Compound	Symmetry	Case	lab value	Method	Remark	Result
V2NP	R-3m	-	-	rev-vdW-DF2	-	theoretical VBM–CBM gap 0.0 eV
trigonal In₂PSb	P3m1, no. 156	at the lattice parameters of In₂AsSb	-	PBE	doubtful	average DOS within approximately ±0.2 eV of the Fermi level 0.060 states/eV per atom
monoclinic WTiO₅	Pm, no. 6	at the lattice parameters of SnWO₅	-	PBE	-	theoretical minimum direct band gap 1.336 eV
BiScO3	Pm-3m	on the lattice of BiAlO3	-	LAK	-	theoretical minimum direct band gap 1.923 eV
trigonal PbCa₂F₆	P-3m1, no. 164	-	-	HSE06	-	theoretical minimum direct band gap 6.405 eV
SbGaN2	P3m1	-	-	PET-OMat-S (machine-learned potential)	doubtful: it includes the strain energy of another functional's geometry	formation energy 0.2 eV/atom
monoclinic CoW₇	C2/m, no. 12	-	-	EAM (force field)	not the ground state	bulk elastic modulus 264 GPa
K2CoPdF6	P4/mmm	-	-	WC	-	V/N 14 Å³ per atom
Li2TaNbO6	C2	+0.5% uniaxial strain along [010]	-	WC	-	energy relative to the unstrained structure 0.146 meV/atom; σ_uniaxial (tensile > 0) 0.802 GPa
Sc2Se2Te	-	sheet	-	HSE06	-	theoretical minimum direct band gap 1.957 eV
IrCo3GeSi3	Pm	-	-	PBEsol	-	density ρ 8.861 g/cm³; mean nearest-neighbour distance 2.300 Å; lattice constant a 5.388 Å; b-axis length 2.998 Å; c-axis lattice parameter 6.102 Å; lattice parameter β (conventional cell) 90.57 degrees
Pb2SnTiO6	P4/mmm	-	-	PBEsol	-	formation energy -1.9 eV/atom
GeSe	-	sheet, +2.25% uniaxial strain along a shortest lattice vector, other dimensions held	-	HSE06@PBE	-	EA 3.3 eV
rhombohedral NiCoFe₂	R-3m, no. 166	-	-	PBE	-	average DOS within approximately ±0.2 eV of the Fermi level 1.179 states/eV per atom; average vF 2.506 10⁵ m/s; near-EF spin polarization -58.09 %; largest atomic spin magnetic moment 2.419 μ_B
cubic Ga₄As₃P	P-43m, no. 215	-	Ga4As3P (alloy, F-43m): band gap = 1.72 eV (film, photoluminescence)	HSE03	-	theoretical minimum direct band gap 1.538 eV
BaInP	I41md	at 1.5 GPa	-	optB86b-vdW	-	V/N 29 Å³ per atom
hexagonal Ni₅Ce	P6/mmm, no. 191	relaxed at 12 GPa starting from Imm2	-	PBEsol	-	net magnetic moment μ 0.1 μB per atom
hexagonal delafossite copper scandium oxide	-	(0001)-plane biaxial strain: -1%	-	GLLB-SC	doubtful	hole eff. mass (directional harmonic avg.) 5.204 m0
rhombohedral MgGaAlO₄	R3m, no. 160	at a pressure of 3 GPa	-	r2SCAN	-	conduction-band effective mass 0.34 m0
orthorhombic GeSi₂O₆	C222, no. 21	at a pressure of 3 GPa	-	PBEsol	-	V/N 14 Å³ per atom
orthorhombic Ga₂InN₃	Cmc2₁, no. 36	-1.5% strain along the [100] axis, no transverse cell relaxation	-	PET-OMAD-S (machine-learned potential)	-	energy relative to the unstrained structure 2.533 meV/atom; σ_uniaxial (tensile > 0) -4.320 GPa
rhombohedral PtSn₃S₈	R-3m, no. 166	-	-	PBEsol	-	formation energy -0.4 eV/atom
rhombohedral In₃AlO₆	R3, no. 146	(0001)-plane biaxial strain: +1.6%	-	PBE	-	lattice constant a 5.470 Å; c-axis lattice parameter 14.06 Å; density ρ 6.391 g/cm³; mean nearest-neighbour distance 2.034 Å; min. Al–1NN distance 1.956 Å; first-shell Al bond distance (max.) 2.021 Å
trigonal Mo₄Zr₈CN₃	P-3m1, no. 164	-	-	r2SCAN+SOC	doubtful: it includes the strain energy of another functional's geometry	formation energy -0.6 eV/atom
alpha-lithium gallium oxide	-	-	LiGaO2 (Pna21): volume = 10.75 Å³/atom (diffraction)	PBEsol+D3(BJ)	-	V/N 9 Å³ per atom
trigonal CdMg₂PAs	P3m1, no. 156	(0001)-plane biaxial strain: -1.2%	-	SevenNet-l3i5 (machine-learned potential)	-	lowest zone-centre optic mode frequency (negative when imaginary) 91.43 cm^-1
trigonal InTlN₂	P3m1, no. 156	-	-	PET-MAD-S 1.6 (machine-learned potential)	-	V/N 17 Å³ per atom
trigonal Mo₂W₂SSe₇	P3m1, no. 156	-	-	PBE+D3(BJ)	-	conduction-band effective mass 0.64 m0
trigonal ZnCuSSe	P3m1, no. 156	(10-10)-plane biaxial strain: -2%	-	PBE	-	V/N 20 Å³ per atom
HfNbZrTiO8	I-4	+2.4% biaxial strain in the (001) plane	-	PBE	-	out-of-plane strain normal to (001) -1.538 %
In2GaAlN4	P3m1	-	-	PBE	-	hole eff. mass (directional harmonic avg.) 0.242 m0
rhombohedral AlB₅N₆	R32, no. 155	(0001)-plane biaxial strain: -1%	-	GFN1-xTB (tight binding)	-	hole eff. mass (directional harmonic avg.) 1.441 m0; energy relative to the unstrained structure 5.833 meV/atom; average of the two in-plane principal stresses (tension taken as positive) -9.298 GPa